r²SCAN+U predicts that the calcium yttrium manganese oxide CaY₃Mn₄O₁₂ (Pm, #6) has a magnetisation μ0M of 0.79 T and a spin polarisation P(EF) of 100 %.

r²SCAN+rVV10 gives CsRbSe2 (P-62m) a hole effective mass along the c axis of 1.1 mₑ.

DFT-r2SCAN predicts that Cr2CoIr (I4/mmm) has an average Bader volume of Cr of 10.2 Å3, an average Bader volume of Co of 11.7 Å3 and an average Bader volume of Ir of 19.0 Å3.

DFT-r2SCAN gives the La-Au-Sn compound La₂Au₂Sn (P4/mbm, #127) a La 5d contribution to N(EF) in states per eV per La atom of 0.65, a La 4f contribution to N(EF) in states per eV per La atom of 0.093, an Au 5d contribution to N(EF) in states per eV per Au atom of 0.043, a Sn 5s contribution to N(EF) in states per eV per Sn atom of 0.031 and a Sn 5p contribution to N(EF) in states per eV per Sn atom of 0.41.

r²SCAN+U predicts that Co₃Cu₃O₁₆Te₂ (P1, #1) has an atomic volume of 10.7 Å³ per atom.

DFT-r2SCAN gives the scandium iridium telluride Sc₆IrTe₂ (P-62m, #189) a ρλ along the worst axis of 50.0 ×10⁻¹⁶ Ω m² and a transport spin polarization of 25 %.

r²SCAN+rVV10 shifted to the HSE06 gap predicts that C₈H₂₀Br₂CoO₆ (P-1, #2) has a refractive index for 589 nm light polarised at an angle of 40° to the a-axis of 1.56, a refractive index at 589 nm in a direction 52° from the b axis of 1.57 and a 589 nm refractive index for polarization 29° off the c-axis of 1.61.

DFT-r2SCAN predicts that C₃Te₂Y₆ (C2/m, #12) has a C44 of 45.3 GPa, a C55 of 46.9 GPa, a C66 of 51.3 GPa, a C15 of -12.2 GPa, a C25 of 12.7 GPa and a C35 of 0.8 GPa.

DFT-r2SCAN gives the lanthanum manganese iridium arsenide La₂MnIr₃As₄ (P-4m2, #115) a La 5d contribution to N(EF) in states per eV per La atom of 0.31, a La 4f contribution to N(EF) in states per eV per La atom of 0.085, a Mn 3d contribution to N(EF) in states per eV per Mn atom of 0.42, an Ir 5d contribution to N(EF) in states per eV per Ir atom of 0.44, an As 4s contribution to N(EF) in states per eV per As atom of 0.035 and an As 4p contribution to N(EF) in states per eV per As atom of 0.22.

DFT-r2SCAN predicts that BaY2TiN4 (Cmcm) has a ratio of bulk modulus to shear modulus of 1.82, a longitudinal sound velocity vL of 6.46 km/s, a shear wave velocity of 3.63 km/s, an average sound velocity of 4.04 km/s, a Debye temperature of 478 K and a theoretical minimum κL of 1.2 W/m-K.

r²SCAN+rVV10 predicts that the nickel cobalt selenide NiCo₃Se₈ (C2/m, #12) has a shear modulus of 20.9 GPa, a modulus of elasticity in tension of 56.4 GPa, a Poisson's ratio of 0.35, a mass density of 6.73 g/cm3, a bulk modulus of 52.8 GPa and a universal anisotropy index A^U of 2.4.

DFT-r2SCAN gives the strontium silver tin germanide Sr₂Ag₄SnGe₃ (P-4m2, #115) an average Bader volume of Sr of 19.7 Å3, an average Bader volume of Ag of 22.7 Å3, an average Bader volume of Sn of 25.9 Å3 and an average Bader volume of Ge of 23.4 Å3.

DFT-r2SCAN gives the Cu-Al compound CuAl (Cm, #8) a spectral width of the hyperbolic regime of 0.00 eV and an average imaginary part of the interband relative permittivity (800–2500 nm) of 49.

r²SCAN+rVV10 predicts that LiHgI (Cmcm) has an average Bader charge of Li of 0.90 e, an average Bader charge of Hg of -0.04 e and an average Bader charge of I of -0.86 e.

DFT-r2SCAN predicts that the Hf-Ta-Fe compound Hf₂Ta₅Fe₆ (R-3m, #166) has a magnitude of the Fe spin magnetic moment with spin-orbit coupling of 2.23 Bohr magnetons.

DFT-r2SCAN predicts that Mn2NbAl (P4/mmm) has an atomic volume of 14.8 Å³ per atom.

r²SCAN shifted to the HSE06 gap gives the rubidium lead indium oxide Rb₂PbIn₂O₆ (C2/m, #12) a direct-transition absorption onset at α = 1 × 10⁴ cm⁻¹ of 3.51 eV, a computed offset of the absorption onset above the band gap of 0.44 eV, a direct-transition absorption onset at α = 10 × 10⁴ cm⁻¹ of 4.01 eV, a linear absorption coefficient (direct transitions, 589 nm) of 0.00 per μm and a photovoltaic efficiency limit of a 0.5 μm film from direct optical transitions of 1.3 %.

DFT-r2SCAN gives the Zr-Pd compound Zr₃Pd₄ (R-3, #148) a ħω_p (intraband, unscreened) of 2.71 eV, an unscreened plasma energy (minimum over polarisation directions) of 2.37 eV, a lowest plasmon energy ħω_pl of 12.69 eV, a plasmonic figure of merit −ε′/ε″ at 633 nm of 0.09, a solar absorptivity of the opaque material of 44 % and a T_lum (film thickness 10 nm) of 33 %.

DFT-r2SCAN gives ScZrPSe (R3m) a formation energy per atom of -1.65 eV/atom.

r²SCAN+rVV10 gives the zinc gallium aluminum telluride ZnGaAlTe₄ (I-4, #82) a C11 of 55.2 GPa, a C12 of 25.4 GPa, a C13 of 28.9 GPa, a C33 of 58.5 GPa, a C44 of 31.4 GPa and a C66 of 29.8 GPa.

DFT-r2SCAN predicts that Pr2HfS5 (Pnma) has a hole effective mass along the c axis of 0.46 mₑ, a mh* along b of 0.67 mₑ and a mh* (∥ a) of 1.2 mₑ.

DFT-r2SCAN predicts that the Pd-Ag-Zn compound PdAg₂Zn₃ (Cmmm, #65) has an electronic density of states at the Fermi level N(EF) of 0.27 per eV per atom.

r²SCAN+rVV10 predicts that Br₆GeSnSr (P4₂nm, #102) has a zz component of the Sr electric-field-gradient tensor in its principal axis system of 1.64 ×10²¹ V/m², a ηQ(Sr) of 0.37, an unsigned quadrupole coupling constant (QCC) of Sr of 12.1 MHz, a max. NQR freq. (Sr) of 1.99 MHz, a zz component of the Sn electric-field-gradient tensor in its principal axis system of -2.06 ×10²¹ V/m² and a ηQ(Sn) of 0.11.

DFT-r2SCAN gives the Sc-Co-Ir compound Sc₅Co₂Ir (I4/mcm, #140) a Sc 3d contribution to N(EF) in states per eV per Sc atom of 0.60, a Co 3d contribution to N(EF) in states per eV per Co atom of 0.52 and an Ir 5d contribution to N(EF) in states per eV per Ir atom of 0.11.

r²SCAN+rVV10 predicts that Cs2TlCuBr4 (Cmcm) has a zz component of the Cs electric-field-gradient tensor in its principal axis system of -7.01 ×10²¹ V/m², a ηQ(Cs) of 0.28, an unsigned quadrupole coupling constant (QCC) of Cs of 0.581 MHz, a max. NQR freq. (Cs) of 0.124 MHz, a zz component of the Tl electric-field-gradient tensor in its principal axis system of -4.10 ×10²¹ V/m² and a ηQ(Tl) of 0.32.

r²SCAN+rVV10 gives K3YNp2Te6 (C2/m) a nearest-neighbour Y–Te distance of 3.11 Å, a nearest-neighbour Np–Te distance of 3.17 Å and a nearest-neighbour K–Te distance of 3.48 Å.

DFT-r2SCAN gives the Sc-Rh-Ir-Ga compound Sc₄RhIr₂Ga (R-3m, #166) an electronic density of states at the Fermi level N(EF) of 0.37 per eV per atom.

r²SCAN+rVV10 shifted to the HSE06 gap gives the francium potassium copper arsenide FrK₂Cu₃As₂ (R-3m, #166) a computed offset of the absorption onset above the band gap of 0.11 eV, a direct-transition absorption onset at α = 10 × 10⁴ cm⁻¹ of 2.43 eV, a linear absorption coefficient (direct transitions, 589 nm) of 3.3 per μm and a photovoltaic efficiency limit of a 0.5 μm film from direct optical transitions of 22.4 %.

r²SCAN+U predicts that the magnesium iron fluoride MgFeF₄ (C2/c, #15) has an average Bader charge of Mg of 1.80 e, an average Bader charge of Fe of 1.62 e and an average Bader charge of F of -0.85 e.

DFT-r2SCAN gives the zirconium titanium oxide ZrTiO₄ (I4₁md, #109) a shear modulus of 100 GPa, a modulus of elasticity in tension of 262 GPa, a Poisson's ratio of 0.30, a mass density of 4.84 g/cm3, a bulk modulus of 218 GPa and a universal anisotropy index A^U of 2.0. Experiment gives ZrTiO4 (alloy, Pbcn) a Young's modulus of 161 GPa (impulse excitation on ceramics of several porosities). Experiment gives ZrTiO4 (columbite-type (alpha-PbO2), disordered cations, Pbcn) a bulk modulus of 144 GPa (ceramic, 300 K, high-pressure x-ray diffraction). Experiment gives ZrTiO4 (orthorhombic, Pbcn) a density of 5.15 g/cm³ (theoretical density from unit cell).

DFT-r2SCAN predicts that the La-Mg-Ru compound La₂MgRu₂ (C2/c, #15) has a La 5d electron count per atom (filled states) of 2.3, a DOS-weighted average of E − EF over occupied La 5d states of -2.10 eV, a La 4f electron count per atom (filled states) of 0.3, a DOS-weighted average of E − EF over occupied La 4f states of -1.58 eV, a Ru 4d electron count per atom (filled states) of 7.5 and a DOS-weighted average of E − EF over occupied Ru 4d states of -1.91 eV.

DFT-r2SCAN gives the 193Ir Mössbauer resonance in La-Ir-Pt-Ag compound La₄IrPtAg₂ (P2/m, #10) an isomeric shift of iridium referred to Ir metal of 3.67 mm/s.